HfZrTi$_{2}$Si$_{4}$ (space group No. 6) by PW91 => near-Fermi-level density of states (DOS, window half-width ≈ 0.2 eV) 0.281 states/eV per atom
CaPd$_{2}$As$_{2}$ (space group No. 139), +3% biaxial strain parallel to (001) by DFT-r2SCAN => near-Fermi-level density of states (DOS, window half-width ≈ 0.2 eV) 0.367 states/eV per atom, total energy per atom referenced to zero strain 10.94 meV per atom, direction-averaged in-plane stress σ$_{ip}$ (positive for tension) 2.975 GPa
Sc$_{2}$Ta$_{2}$Al$_{3}$ (space group No. 191), -0.5% biaxial strain parallel to (0001) by DFT (LDA) => near-Fermi-level density of states (DOS, window half-width ≈ 0.2 eV) 0.591 states/eV per atom
ferrous oxide (FeO) (space group No. 225), initialized in the I4/mmm phase by SCAN => near-Fermi-level density of states (DOS, window half-width ≈ 0.2 eV) 0.580 states/eV per atom, mean Fermi speed 3.352 10⁵ m/s, spin polarization near E$_{F}$ -99.92 %, maximum site-projected spin moment 3.678 Bohr magnetons [lab value: ordered moment = 4.03 μB (for Fe, for the composition Fe₀.₉₉O, at 8 K, by neutron diffraction, on a powder)]
Pt$_{2}$CuAl (space group No. 119), with the lattice vectors of Ag$_{2}$CuAl by DFT-PBE => near-Fermi-level density of states (DOS, window half-width ≈ 0.2 eV) 0.404 states/eV per atom, mean Fermi speed 6.542 10⁵ m/s
anti-NiAs-type niobium mononitride, under an applied pressure of 5 GPa by DFT-r2SCAN => near-Fermi-level density of states (DOS, window half-width ≈ 0.2 eV) 0.179 states/eV per atom, mean Fermi speed 4.485 10⁵ m/s
ScVMo$_{2}$ (space group No. 10) by DFT-PBEsol => near-Fermi-level density of states (DOS, window half-width ≈ 0.2 eV) 1.003 states/eV per atom, mean Fermi speed 3.812 10⁵ m/s
RuPdGe (space group No. 129), +1.5% biaxial strain parallel to (001) by DFT-PBE => near-Fermi-level density of states (DOS, window half-width ≈ 0.2 eV) 1.198 states/eV per atom, spin polarization near E$_{F}$ -5.76 %, maximum site-projected spin moment 0.390 Bohr magnetons, total energy per atom referenced to zero strain 1.929 meV per atom, direction-averaged in-plane stress σ$_{ip}$ (positive for tension) 1.356 GPa
Hf$_{5}$TaC$_{4}$ (space group No. 156) by RPBE => near-Fermi-level density of states (DOS, window half-width ≈ 0.2 eV) 0.501 states/eV per atom
NbAlB4 (space group Pmmm), +1.2% biaxial strain in the (100) plane by DFT-PBE => near-Fermi-level density of states (DOS, window half-width ≈ 0.2 eV) 0.227 states/eV per atom, total energy per atom referenced to zero strain 4.174 meV per atom, direction-averaged in-plane stress σ$_{ip}$ (positive for tension) 6.162 GPa
InBSb2 (space group P3m1) by SCAN => near-Fermi-level density of states (DOS, window half-width ≈ 0.2 eV) 0.242 states/eV per atom, mean Fermi speed 4.980 10⁵ m/s
Ta$_{3}$W$_{2}$C$_{5}$ (space group No. 139), +0.8% biaxial strain parallel to (001) by DFT-PBE => near-Fermi-level density of states (DOS, window half-width ≈ 0.2 eV) 0.371 states/eV per atom, total energy per atom referenced to zero strain 3.527 meV per atom, direction-averaged in-plane stress σ$_{ip}$ (positive for tension) 6.380 GPa
ZrSnTe$_{4}$, 2D sheet, strained +0.8% along both in-plane axes by DFT-PBE => near-Fermi-level density of states (DOS, window half-width ≈ 0.2 eV) 0.351 states/eV per atom, total energy per atom referenced to zero strain 1.056 meV per atom, mean normal membrane stress (tension positive) 0.413 N/m
beta-elemental tin by MS2 => near-Fermi-level density of states (DOS, window half-width ≈ 0.2 eV) 0.492 states/eV per atom, mean Fermi speed 12.57 10⁵ m/s
Cu$_{4}$SbAs (space group No. 99) by AM05 => near-Fermi-level density of states (DOS, window half-width ≈ 0.2 eV) 0.307 states/eV per atom
Ge2SiC (space group P-4m2), +2% biaxial strain in the (100) plane, other dimensions held by PBEsol+D3(BJ) => near-Fermi-level density of states (DOS, window half-width ≈ 0.2 eV) 0.069 states/eV per atom
MgAlCH (space group P4/mmm), -1.5% uniaxial strain along [110] by DFT-r2SCAN => near-Fermi-level density of states (DOS, window half-width ≈ 0.2 eV) 0.067 states/eV per atom, total energy per atom referenced to zero strain 1.108 meV per atom, uniaxial stress (tension positive) -2.371 GPa
MnFe$_{2}$Pt (space group No. 25), +2% biaxial strain parallel to (100) by DFT-PBE => near-Fermi-level density of states (DOS, window half-width ≈ 0.2 eV) 0.771 states/eV per atom, spin polarization near E$_{F}$ -20.79 %, maximum site-projected spin moment 3.379 Bohr magnetons
ZrVSi$_{2}$ (space group No. 47) by DFT-PBE => near-Fermi-level density of states (DOS, window half-width ≈ 0.2 eV) 0.753 states/eV per atom
Ti$_{3}$MoSi$_{4}$ (space group No. 47) by DFT (LDA) => near-Fermi-level density of states (DOS, window half-width ≈ 0.2 eV) 0.589 states/eV per atom
orthorhombic nickel monogermanide (space group No. 62), +3% biaxial strain parallel to (001) by vdW-DF-C09 => near-Fermi-level density of states (DOS, window half-width ≈ 0.2 eV) 0.297 states/eV per atom, total energy per atom referenced to zero strain 16.25 meV per atom, direction-averaged in-plane stress σ$_{ip}$ (positive for tension) 5.877 GPa
SnC$_{3}$ (space group No. 44) by r2SCAN+rVV10 => near-Fermi-level density of states (DOS, window half-width ≈ 0.2 eV) 0.205 states/eV per atom
body-centered cubic vanadium metal by PW91 => near-Fermi-level density of states (DOS, window half-width ≈ 0.2 eV) 1.797 states/eV per atom, mean Fermi speed 3.900 10⁵ m/s, isotropically averaged Drude plasma energy 8.116 eV, orientationally averaged ρλ figure of merit 3.468 10⁻¹⁶ Ω m² [lab value: plasma energy = 4.92 eV (from infrared Drude fit, optical)]
Mn6AgZnN2 (space group P4/mmm) by DFT-PBEsol => near-Fermi-level density of states (DOS, window half-width ≈ 0.2 eV) 0.796 states/eV per atom, spin polarization near E$_{F}$ -16.48 %, maximum site-projected spin moment 3.192 Bohr magnetons
CsCl-type lithium auride by DFT-PBE => near-Fermi-level density of states (DOS, window half-width ≈ 0.2 eV) 0.245 states/eV per atom
GaB$_{2}$N$_{2}$Sb (space group No. 8), under an applied pressure of 4 GPa by LDA+SOC => near-Fermi-level density of states (DOS, window half-width ≈ 0.2 eV) 0.316 states/eV per atom
SnMoSe$_{4}$ (space group No. 10) by DFT-r2SCAN => near-Fermi-level density of states (DOS, window half-width ≈ 0.2 eV) 0.494 states/eV per atom
hcp copper by DFT-r2SCAN => near-Fermi-level density of states (DOS, window half-width ≈ 0.2 eV) 0.308 states/eV per atom, mean Fermi speed 10.53 10⁵ m/s
Zr$_{3}$AlN (space group No. 63) by DFT-PBEsol => near-Fermi-level density of states (DOS, window half-width ≈ 0.2 eV) 0.607 states/eV per atom
NbC (space group Fm-3m), on the lattice of HfC by DFT (LDA) => near-Fermi-level density of states (DOS, window half-width ≈ 0.2 eV) 0.401 states/eV per atom, mean Fermi speed 7.573 10⁵ m/s
hexagonal Fe$_{3}$Sn by DFT-r2SCAN => near-Fermi-level density of states (DOS, window half-width ≈ 0.2 eV) 0.542 states/eV per atom, spin polarization near E$_{F}$ -33.09 %, maximum site-projected spin moment 2.713 Bohr magnetons [lab value: ordered moment = 2.2 μB (for Fe, saturation magnetisation)]
Ru3Ir2Co (space group P-3m1), -1.5% uniaxial strain along [0001] by DFT-r2SCAN => near-Fermi-level density of states (DOS, window half-width ≈ 0.2 eV) 0.972 states/eV per atom, spin polarization near E$_{F}$ -7.60 %, maximum site-projected spin moment 1.861 Bohr magnetons